Crystal & Space group & experiment & Method & Result \\
\hline
CrTiO$_4$ & No. 13 & - & r2SCAN+U & effective density of valence states at 300 K 8.7e+19 per cm³; distance to the next valence band of its spin 0.17 eV; distance to the valence top of the other spin 0.90 eV \\
Hf3Si & I4/mmm & - & r2SCAN meta-GGA & states at Fermi level with spin-orbit coupling 0.52 per eV per atom; cohesive energy with spin-orbit coupling 5.95 eV/atom \\
CuScSeS & No. 12 & - & r2SCAN meta-GGA & elastic constant (C46) -8.3 GPa \\
LaZn$_2$Ge$_2$ & No. 129 & - & r2SCAN meta-GGA & field gradient Vzz (La) 2.33 ×10²¹ V/m²; field gradient's asymmetry (La) 0.00; quadrupole coupling size (La) 11.6 MHz; highest NQR line (La) 2.49 MHz \\
Ba2CeCo2O6 & C2/m & - & r2SCAN+U & magnetic moment 0.00 μB/atom \\
ThCu$_4$Al$_8$ & No. 139 & - & r2SCAN meta-GGA & shear modulus 61.8 GPa; Young's modulus 157 GPa; Poisson ratio 0.27; density 5.81 g/cm³; hydrostatic bulk modulus 115 GPa; universal anisotropy index 0.03 \\
NpPO4 & P21/c & - & r2SCAN+U & magnetisation 0.31 T \\
Cs$_2$NdSmSe$_4$ & No. 10 & - & r2SCAN+rVV10 & electron mass (at 3° from the normal to the ab plane) 0.61 m_e; electron mass (across that direction) 0.45 m_e \\
H$_2$SO$_5$ & No. 61 & - & r2SCAN+rVV10 & electron effective mass 2.20 m_e \\
Ti$_4$Fe$_3$Ni & No. 47 & - & r2SCAN meta-GGA & resistivity times mean free path along worst axis 13.5 ×10⁻¹⁶ Ω m²; spin polarisation of current 51 % \\
orthorhombic KMnF$_3$ & No. 62 & KMnF3 (Pm-3m): bulk modulus 64.9 GPa (adiabatic) & r2SCAN+U & gap slope with pressure 5.7 meV/GPa; calculated gap slope with log volume -0.37 eV; calculated least direct gap slope with log volume -0.64 eV; log moment slope with log volume 0.06; hydrostatic bulk modulus 65.4 GPa \\
RbErP2O7 & P21/c & - & r2SCAN meta-GGA & nearest neighbours (P–O) 1.50 Å; nearest neighbours (Er–O) 2.17 Å; nearest neighbours (Rb–O) 2.95 Å \\
BaLuCuSe$_2$S & No. 63 & - & r2SCAN meta-GGA & calculated least direct gap 1.47 eV \\
AgSnTe2 & R-3m & - & r2SCAN+rVV10 & plasma frequency 4.73 eV; rms Fermi velocity 10.4 ×10⁵ m/s; resistivity times mean free path 23.0 ×10⁻¹⁶ Ω m²; lowest plasma frequency 4.57 eV; highest plasma frequency 4.81 eV; resistivity times mean free path along best axis 22.2 ×10⁻¹⁶ Ω m² \\
La$_2$Fe$_2$O$_7$ & No. 227 & - & r2SCAN+U & electrons per atom (filled shells, La 5d) 1.1; band centre from the Fermi level (filled shells, La 5d) -2.98 eV; electrons per atom (filled shells, La 4f) 0.2; band centre from the Fermi level (filled shells, La 4f) -2.04 eV; electrons per atom (filled shells, Fe 3d) 5.6; band centre from the Fermi level (filled shells, Fe 3d) -5.94 eV \\
ordered Mg$_{0.75}$Zn$_{0.25}$ & No. 63 & - & r2SCAN meta-GGA & absorption of a small sphere in water (400 to 700 nm) 5.3 μm²/μm³; absorption of a small sphere in water (700 to 1350 nm) 1.6 μm²/μm³ \\
LaAlGeO5 & C2/c & - & r2SCAN meta-GGA & energy above hull 28 meV/atom; cohesive energy 6.14 eV/atom; density 5.52 g/cm³ \\
Sr$_3$Al$_8$ & No. 71 & - & r2SCAN meta-GGA & reflectance (450 nm) 57 %; reflectance (550 nm) 57 %; reflectance (633 nm) 54 %; reflectance (650 nm) 54 % \\
monoclinic LiYO$_2$ & - & - & r2SCAN meta-GGA & elastic constant (C11) 151 GPa; elastic constant (C12) 79.0 GPa; elastic constant (C13) 86.0 GPa; elastic constant (C22) 202 GPa; elastic constant (C23) 97.1 GPa; elastic constant (C33) 192 GPa \\
Ba$_2$NiAu$_6$Ge & No. 166 & - & r2SCAN meta-GGA & states at the Fermi level per eV per atom of its element (Ba 5d) 0.42; states at the Fermi level per eV per atom of its element (Ni 3d) 0.70; states at the Fermi level per eV per atom of its element (Au 5d) 0.077; states at the Fermi level per eV per atom of its element (Ge 4s) 0.072; states at the Fermi level per eV per atom of its element (Ge 4p) 0.40 \\
Y6MoSb2 & P-62m & - & r2SCAN+rVV10 & electrons per atom (filled shells, Y 4d) 2.0; band centre from the Fermi level (filled shells, Y 4d) -1.60 eV; electrons per atom (filled shells, Mo 4d) 5.5; band centre from the Fermi level (filled shells, Mo 4d) -1.32 eV; electrons per atom (filled shells, Sb 5s) 1.5; band centre from the Fermi level (filled shells, Sb 5s) -9.81 eV \\
Ti5Nb & Amm2 & - & r2SCAN meta-GGA & nearest neighbours (Ti–Nb) 2.79 Å; nearest neighbours (Ti–Ti) 2.80 Å \\
Mg$_3$In$_{12}$Bi & No. 123 & - & r2SCAN meta-GGA & plasma frequency 6.88 eV; rms Fermi velocity 10.6 ×10⁵ m/s; resistivity times mean free path 11.7 ×10⁻¹⁶ Ω m²; lowest plasma frequency 6.06 eV; highest plasma frequency 7.25 eV; resistivity times mean free path along best axis 10.7 ×10⁻¹⁶ Ω m² \\
CaNiBi$_2$ & No. 129 & - & r2SCAN+rVV10 & reflectance (450 nm) 47 %; reflectance (550 nm) 54 %; reflectance (633 nm) 63 %; reflectance (650 nm) 64 % \\